DFT results

At the DFT (r2SCAN) level, monoclinic SrNiPtGe in P2/c (2/2 superlattice) shows a mean distance from Ni to its 6 nearest neighbours of 2.464 Å and a mean distance from Pt to its 6 nearest neighbours of 2.612 Å. At the SG4 level, hexagonal ordered Mg₀.₅Cd₀.₅Te in P-6m2 (4/4 superlattice) shows a density of states within about 0.4 eV of the Fermi level of 0.163 states/eV per atom. According to hybrid DFT (HSE06), tetragonal BaMoO₄ has a density of 4.887 g/cm³, a mean distance to the nearest neighbour of 1.928 Å, a lattice constant a of 5.623 Å, a lattice constant c of 12.78 Å and a mean distance from Mo to its 4 nearest neighbours of 1.762 Å. Measurements on it find a density of 4.975 g/cm³ (scheelite) and a = 5.581, c = 12.819 Å (tetragonal, ball-milled 30 min at 850 rpm, 27 nm crystallites, powder XRD). According to hybrid DFT (HSE06), rhombohedral Hf₃Nb₃Sn₂ in R-3 (2/2 superlattice) has a volume of 20.1 Å³ per atom. At the rSCAN level, orthorhombic ordered TlKSe₀.₅S₀.₅ in Pmc2₁ (1/1 superlattice) (remark: doubtful: it includes the strain energy of another functional's geometry) shows a formation energy of -0.86 eV per atom. At the PET-OMat-S (machine-learned potential) level, alpha-USi₂ shows a shear modulus (Hill average) of 52.68 GPa, a Young's modulus (Hill average) of 138.3 GPa, an elastic constant C11 of 170.9 GPa, an elastic constant C12 of 125.3 GPa, an elastic constant C13 of 94.52 GPa and an elastic constant C33 of 150.3 GPa. According to PBEsol+D3(BJ), hexagonal MgAu₂Al in P6₃/mmc has a density of states within about 0.4 eV of the Fermi level of 0.203 states/eV per atom. At the hybrid DFT (HSE06) level, tetragonal SnPbTe₂ in P4/mmm (3/3 superlattice) shows a volume of 33.4 Å³ per atom. At the RPA@r2SCAN level, tetragonal Ti₃Au in P4/mmm shows a formation energy of -0.24 eV per atom. At the DFT (PBEsol) level, orthorhombic Sr₄CdInSi₂ in Pmm2 (1/1 superlattice) shows a formation energy of -0.39 eV per atom. According to MACE-MPA-0 (machine-learned potential), MnCo3 in P4/mmm has a bulk modulus of 156 GPa. According to DFT (PBEsol), CoRhPt4 in Cmmm (1 + 1 superlattice) has a formation energy of -0.05 eV per atom. According to TPSS, trigonal Ag₄Au₂InSn in P3m1 (2/2 superlattice) has a formation energy of 0.02 eV per atom. According to DFT (r2SCAN), cubic Nb₃Sb in Pm-3n has a volume of 18.4 Å³ per atom. Measurements on it find a volume of 18.19 Å³/atom (diffraction). At the DFT (LDA) level, a sheet of Ni3GaTe2 (two layers, turned 180°, Te over Te) shows a density of states within about 0.2 eV of the Fermi level of 0.626 states/eV per atom and a binding energy of the two layers of 0.201 J/m². According to DFT (r2SCAN), PtIn2 in Fm-3m has a formation energy of -0.61 eV per atom. According to PBEsol+DMFT, trigonal Ti₆CN₂ in P-31m has a largest lasting moment of a d shell in the paramagnet of 0.152 μB, a largest instantaneous moment of a d shell of 1.554 μB and a mass enhancement of the quasiparticles of 1.178. At the DFT (r2SCAN) level, orthorhombic Sr₂Ni₄GaGe in Pmm2 (1/1 superlattice) shows a mean distance from Ga to its 6 nearest neighbours of 2.404 Å. According to PET-OMAD-S (machine-learned potential), rhombohedral ZnCN₂ in R-3m has a formation energy of -0.08 eV per atom. At the rVV10 level, a sheet of Mg2Ga2S5 (two layers, parallel, S over S) shows an electron affinity of 4.61 eV. According to OFR2, W4BC in P2/c (1 + 1 superlattice) (remark: doubtful: it includes the strain energy of another functional's geometry) has a formation energy of -0.08 eV per atom. At the HSE06+BSE level, RbKCu2C4 in P-4m2 (1 + 1 superlattice) shows a binding energy of the lowest direct exciton of 0.946 eV, an energy of the lowest bright exciton of 2.471 eV and an onset of strong absorption (10 per μm) of 2.439 eV. According to hybrid DFT (HSE06), monoclinic LaLuO₃ in P2/m (1/1 superlattice) has a mean distance from La to its 7 nearest neighbours of 2.476 Å and a mean distance from Lu to its 7 nearest neighbours of 2.406 Å. At the SevenNet-0 (machine-learned potential) level, cubic Ba₂CuAs in Fm-3m shows a shear modulus (Hill average) of 8.75 GPa, a Young's modulus (Hill average) of 23.75 GPa, an elastic constant C11 of 41.87 GPa, an elastic constant C12 of 20.61 GPa, an elastic constant C44 of 7.68 GPa and a highest zone-centre vibration of the computed cell of 78.39 cm⁻¹. At the PET-OMAD-S+D3(BJ) (machine-learned potential) level, monoclinic ordered MgSn₀.₅Si₀.₅N₂ in Cm (1/1 superlattice) shows an elastic Debye temperature of 584.4 K. At the DFT (r2SCAN) level, monoclinic MoCoNi₃ in Cm shows a calculated band gap of 0.00 eV. At the WC level, MnSnNi6 in P4/mmm (1 + 1 superlattice) shows a magnetic moment of 0.59 μB per atom. According to DFT (r2SCAN), cubic PdGa in Pm-3m has a volume of 14.6 Å³ per atom. Experimentally, PdGa (P213) has a volume of 14.68 Å³/atom (295 K, diffraction). At the DFT (r2SCAN) level, tetragonal Ti₂Ta₂NbWCo₂ in P-4m2 (1/1 superlattice) shows a density of 11.71 g/cm³, a mean distance to the nearest neighbour of 2.694 Å, a lattice constant a of 4.404 Å, a lattice constant c of 6.228 Å, a mean distance from Nb to its 8 nearest neighbours of 2.702 Å and a mean distance from W to its 8 nearest neighbours of 2.692 Å. According to hybrid DFT (HSE06), LiNbO3-type ZnTiO₃ has a lattice constant a of 5.088 Å, a lattice constant c of 13.73 Å, a density of 5.217 g/cm³, a mean distance to the nearest neighbour of 1.887 Å and a mean distance from Zn to its 6 nearest neighbours of 2.135 Å. Experimentally, it has a = 5.095, c = 13.718 Å (powder X-ray diffraction). Experimentally, ZnTiO3 (R-3) has a density of 5.12 g/cm³ (298 K). At the DFT (LDA) level, monoclinic IrCo₄Ni in C2 shows a magnetic moment of 1.04 μB per atom. At the hybrid DFT (HSE06) level, monoclinic TaAsP in Cm (remark: doubtful: so small a gap may close between the k-points) shows a calculated band gap of 0.02 eV.